Calculated properties

formula  space group  system  experiment  functional  remark  result
intermetallic Cr₆CoRh  P4̄m2  2 + 2 superlattice  -  PBEsol+DMFT  -  maximum long-time d-shell magnetic moment in the paramagnetic phase 0.654 μB; largest instantaneous d-shell magnetic moment 2.147 μB; ratio of the quasiparticle effective mass to the band mass 1.551
Cr4AlGa  P4/mmm  1 + 1 superlattice  -  PET-OMat-S (machine-learned potential)  -  G_VRH 90.34 GPa; Hill Young's modulus E_H 214.3 GPa; ν_VRH 0.186; longitudinal sound velocity v_l (polycrystalline) 5.918 km/s; transverse wave speed c_T in a polycrystalline solid 3.674 km/s; θ_D^el 518.2 K
Cu₂C₂N₂SeS  Pm  1 + 1 superlattice  -  DFT-LDA  -  conduction-band effective mass 0.46 m₀
VS₂ (vanadium(IV) sulfide)  P3̄m1  -  -  rev-vdW-DF2  -  volume 16.7 A^3/atom
intermetallic CuIrAl₄  Pmmn  2 + 2 superlattice  -  GGA-PBEsol  -  formation energy from the elements -0.41 eV atom⁻¹
MoWBC₂  Imm2  1 + 1 superlattice  -  r2SCAN+rVV10  doubtful: it includes the strain energy of another functional's geometry  formation energy from the elements 0.32 eV atom⁻¹
strontium cerium nitride (SrCeN₂)  R3̄m  -  -  GGA-PBEsol  -  conduction-band effective mass 0.75 m₀
wurtzite ZnS  P63mc  -  band gap = 3.91 eV (2H, 2 K, gap at Gamma)  HSE06 hybrid DFT  -  calculated bandgap energy 3.35 eV
Al₆BiSbTe₄  P4/nmm  2 + 2 superlattice  -  r2SCAN meta-GGA  -  formation energy from the elements -0.12 eV atom⁻¹
Li3AgH4S4  P2  -  -  r2SCAN meta-GGA  -  orientationally averaged effective hole mass (harmonic average) 1.062 m₀
copper scandium aluminum oxide (Cu₂ScAlO₄)  R3̄m  1 + 1 superlattice  -  r2SCAN meta-GGA  -  conduction-band effective mass 0.63 m₀
indium gallium phosphide (InGaP₂)  P3m1  3 + 3 superlattice  -  GFN1-xTB (tight binding)  -  volume 24.2 A^3/atom
inverse Heusler Fe₂CoGe  -  -  a = 5.78 Å (polycrystal, 295 K, X-ray diffraction)  r2SCAN meta-GGA  -  length of lattice vector a 5.693 Å; ρ_calc 8.756 g/cc; average nearest-neighbor distance 2.465 Å; average nearest-neighbor distance around Ge (CN = 8) 2.465 Å
intermetallic AuZn₂  Fm3̄m  -  -  r2SCAN meta-GGA  -  N(E) within ~0.4 eV of E_F 0.345 states/eV per atom
PNBrCl  Cm  1 + 1 superlattice  -  HSE06+D3  -  orientationally averaged effective hole mass (harmonic average) 2.478 m₀
CoPdPt₆Si₂Ge₂  Pm  1 + 1 superlattice  -  GGA-PBEsol  -  N(E) within ~0.4 eV of E_F 0.333 states/eV per atom
intermetallic TiMnCo₄Sn₂  P4/mmm  1 + 1 superlattice  -  GGA-PBEsol  -  total magnetic moment per atom 0.88 Bohr magnetons per atom
chromium molybdenum germanide (Cr₃Mo₃Ge₂)  R3̄  2 + 2 superlattice  -  HSE06 hybrid DFT  -  volume 13.3 A^3/atom
lithium manganese chloride (Li₂MnCl₄)  Cmmm  -  -  GGA-PBEsol  -  ρ_calc 2.618 g/cc; average nearest-neighbor distance 2.511 Å; length of lattice vector a 7.215 Å; unit-cell edge length b 10.26 Å; cell length c 3.608 Å; average nearest-neighbor distance around Cl (CN = 4) 2.535 Å
YLuBi2O8  P-1  2 + 2 superlattice  -  HSE06 hybrid DFT  doubtful: the cell may not be fully relaxed  conduction-band effective mass 0.35 m₀
ZrNbMo₂SiGe  Pm  1 + 1 superlattice  -  r2SCAN meta-GGA  -  volume 16.5 A^3/atom
hafnium titanium tungsten nitride (HfTiW₄N₂)  P4mm  1 + 1 superlattice  -  MACE-MPA-0 (machine-learned potential)  -  G_VRH 117.9 GPa; Hill Young's modulus E_H 311.1 GPa; highest Γ-point phonon frequency of the simulation cell 595.7 cm^-1; ν_VRH 0.319; longitudinal sound velocity v_l (polycrystalline) 5.402 km/s; transverse wave speed c_T in a polycrystalline solid 2.783 km/s
intermetallic TiMgGa  P6₃/mmc  -  -  GGA-PBEsol  -  bulk modulus K 91 GPa
Ta3Sb  Pm-3n  -  band gap = 0 eV (a metal, no gap)  GGA-PBEsol  -  calculated bandgap energy 0.00 eV
intermetallic Ba₂Ca₂Mg₃Cd  Cmm2  2 + 2 superlattice  -  mBEEF  doubtful: it includes the strain energy of another functional's geometry  formation energy from the elements -0.11 eV atom⁻¹
intermetallic WPtRhCo  Ama2  1 + 1 superlattice  -  rev-vdW-DF2  -  total magnetic moment per atom 0.19 Bohr magnetons per atom
Cs2BiSbS4  R3m  1 + 1 superlattice  -  GGA-PBEsol  -  formation energy from the elements -0.76 eV atom⁻¹
chalcopyrite copper gallium ditelluride  -  -  formation enthalpy = -168.2 kJ/mol, or -0.4358 eV/atom  r2SCAN meta-GGA  -  formation energy from the elements -0.35 eV atom⁻¹
Ti₄GeBCP  P3m1  1 + 1 superlattice  -  PET-OMat-S (machine-learned potential)  -  bulk modulus K 150 GPa
Sc4Au2TlCd  P4/mmm  1 + 1 superlattice  -  SevenNet-l3i5 (machine-learned potential)  -  bulk modulus K 69 GPa
GeSiC  I4̄m2  -  -  r2SCAN meta-GGA  -  N(E) within ~0.4 eV of E_F 0.110 states/eV per atom
LiSmTe2  R-3m  -  -  r2SCAN meta-GGA  doubtful: the cell isn't fully relaxed  total magnetic moment per atom 1.27 Bohr magnetons per atom